Calculated properties

| Crystal | Symmetry | Functional | Remark | Result | lab value |
|---|---|---|---|---|---|
| Zr$_3$Pt gate electrode on amorphous HfSiO$_4$ | - | r2SCAN meta-GGA | a learned potential made the glass; this method failed a lab check: effective work function on HfO₂ | effective work function 3.89 eV | - |
| CsHgF$_3$(110) with a 1T'-MoTe$_2$(001) overlayer | - | r²SCAN+rVV10 | this method failed a lab check: work of separation | work of separation 0.355 J/m² | - |
| hexagonal CdSe(10$\bar{1}$0) with a BaMg$_2$Bi$_2$(0001) overlayer | - | r²SCAN+rVV10 | - | work of separation 0.685 J/m²; shortest distance across 2.58 Å; interface dipole -1.25 eV | - |
| Fm-3m SrO(100) on Pmc21 AlInN2(010) [wurtzite (10-10)] | - | r²SCAN+rVV10 with HSE06 band edges | - | valence offset (film less substrate) -1.11 eV; conduction offset (film less substrate) 1.15 eV | - |
| perovskite CaSnO$_3$(001) covered by Li$_2$S(110) | - | r²SCAN+rVV10 with HSE06 band edges | - | valence offset (film less substrate) 0.940 eV; conduction offset (film less substrate) 1.06 eV | - |
| BaO(100) covered by Bi$_2$TeO$_6$(010) | - | r²SCAN+rVV10 with HSE06 band edges | - | valence offset (film less substrate) -0.808 eV; conduction offset (film less substrate) -1.07 eV | - |
| Fm-3m SrSe(100) on P63/mmc BN(0001) | - | r²SCAN+rVV10 | - | work of separation 0.323 J/m²; shortest distance across 3.48 Å; interface dipole 0.345 eV | - |
| TcSi | P213 | r2SCAN meta-GGA | - | work of adhesion to sapphire(0001) by r2SCAN 0.96 J/m²; energy of the interface with sapphire(0001) by r2SCAN 3.46 J/m²; wetting ratio with sapphire(0001) by r2SCAN 0.19 | - |
| RbBr(100) covered by ScPtSb(110) | - | r²SCAN+rVV10 with HSE06 band edges | - | valence offset (film less substrate) 4.69 eV; conduction offset (film less substrate) 0.106 eV | - |
| Pcca BiGaO3(001) on Fm-3m MgS(100) | - | r²SCAN+rVV10 | - | work of separation 0.992 J/m²; shortest distance across 1.98 Å; interface dipole 0.0405 eV | - |
| triclinic Mn$_4$Al$_{11}$ | P$\bar{1}$, no. 2 | r2SCAN meta-GGA | - | formation energy -0.22 eV/atom | formation enthalpy = -318.1 kJ/mol |
| VSi$_2$ contact on GaAs(001) | - | r2SCAN meta-GGA | - | interface energy 1.68 J/m² | - |
| Sr$_2$Ta$_2$O$_7$(010) covered by AlGaAs$_2$(100) [zincblende (110)] | - | r²SCAN+rVV10 with HSE06 band edges | - | valence offset (film less substrate) 4.02 eV; conduction offset (film less substrate) 1.41 eV | - |
| Cr(110)–LiCl(110) interface | - | r²SCAN+rVV10 | this method failed a lab check: a work of adhesion's change between two substrates | work of separation 0.820 J/m²; work of adhesion (at most twice the metal's surface energy) 0.818 J/m²; contact angle 138 degrees | - |
| ScAl$_3$N$_4$(010) [wurtzite (11-20)] covered by Ga$_2$AsP(100) [zincblende (110)] | - | r²SCAN+rVV10 with HSE06 band edges | - | valence offset (film less substrate) 1.97 eV; conduction offset (film less substrate) -1.31 eV | - |
| Li$_2$AgSb(100) covered by BaSnO$_3$(100) | - | r²SCAN+rVV10 with HSE06 band edges | - | valence offset (film less substrate) -3.57 eV; conduction offset (film less substrate) -1.66 eV | - |